DFT (PBE) run on orthorhombic Ca2AgGa (Amm2), (010) surface, 6.1 Å film (remark: doubtful: it includes the strain energy of another functional's geometry) finished: surface energy per unit area = 0.8 J/m²
SCAN run on As3P (R-3m), (10-11) surface, 16.2 Å film (remark: doubtful: it includes the strain energy of another functional's geometry) finished: surface energy per unit area = 0.3 J/m²
HSE06@PBE run on monoclinic ordered WSe1.5Te0.5 (C2/m), 2D sheet, 2 layers finished: ionization energy = 5.3 eV
PBE+D3(BJ) run on MgPb3I8 (P2/m), neutral H interstitial, 24-atom cell finished: net magnetic moment of the simulation cell (spin only) = 1 μ_B, largest local magnetic moment (spin contribution) = 0.167 μ_B
HSE06@PBE run on LiGaS2 (I-42d), (110) surface, 10.0 Å film finished: calculated band-gap energy = 3.8 eV [experiment: bulk LiGaS2 (Pna21): band gap 3.93 eV (300 K, optical absorption)]
DFT (PBE) run on NbBiCl (P3m1), sheet, 3 layers (remark: doubtful: the differences between the cells may be largely numerical noise or rounding) finished: DOS within ~0.2 eV of EF = 0.552 states/eV per atom
PBE+D4 run on monoclinic ordered In0.5Ga0.5Sb (Cm), Se dopant on a Sb site (next to 1 Ga and 3 In), under +2% of biaxial strain in the (11-20) plane ({110} on the underlying cubic axes), 1 in 18 finished: DOS within ~0.4 eV of EF = 0.113 states/eV per atom
DFT (PBEsol) run on rhombohedral ordered Sc0.5In0.5N (R-3m), (11-20) surface, 4.9 Å film finished: mean distance to the closest neighbouring atom = 2.187 angstrom, film thickness t from the outermost nuclear positions = 3.282 angstrom, smallest interatomic separation = 2.088 angstrom
optB88-vdW run on monoclinic Ti7NbN8 (C2/m) finished: DOS within ~0.4 eV of EF = 0.407 states/eV per atom
PET-OMAD-S (machine-learned potential) run on rhombohedral GaAlNAs (R3m), (11-20) surface, 5.4 Å film finished: surface energy per unit area = 0.6 J/m²
DFT (PBEsol) run on monoclinic Fe8Co5Ni3 (P2/m), Ga dopant on a Co site (next to 1 Co, 8 Fe and 3 Ni), 1 in 10 finished: a = 4.977 angstrom, unit-cell edge length b = 3.491 angstrom, c lattice constant = 10.27 angstrom, ⟨dNN⟩ (dopant site, 12-fold coordination) = 2.516 angstrom, lattice volume change on a per-atom basis = -1.015 %
r2SCAN meta-GGA run on MnSb, thin film exposing the (11-20) face, about 8 Å thick, with Ti for the outermost Mn finished: DOS within ~0.2 eV of EF = 0.564 states/eV per atom, spin polarization near the Fermi level = 54.93 %, largest local magnetic moment (spin contribution) = 3.433 μ_B
PBE+D3(BJ) run on rhombohedral Hg2AsI (R3m), 2D sheet, 2 layers (remark: doubtful) finished: E_vac − EF = 3.7 eV
EAM (force field) run on hcp Pb finished: cell volume per atom = 30 A^3/atom [experiment: volume 29.31 Å³/atom (diffraction)]
PBE+D3(BJ) run on TaNbV2Se10 (Cm) finished: average distance from Ta to its 5 nearest neighbors = 2.519 angstrom, average distance from Nb to its 5 nearest neighbors = 2.527 angstrom
DFT (PBE) run on Ti2N (R-3m) (remark: doubtful: it includes the strain energy of another functional's geometry) finished: heat of formation = -1.3 eV atom⁻¹ [experiment: Ti2N (P42/mnm): formation enthalpy -397.4 kJ/mol (handbook value quoted as experimental)]